Computed values

| Compound | Space group | Case | Functional | Estimated Eu²⁺ Stokes shift [eV] | Estimated spectral width of the luminescence band of divalent europium at 300 K [meV] |
|---|---|---|---|---|---|
| β-Ca2SiO4 | P21/c | site: Ca1 | an estimate of Eu²⁺'s light (r²SCAN+U ΔSCF and a learned potential's force constants) | 0.94 | 395 |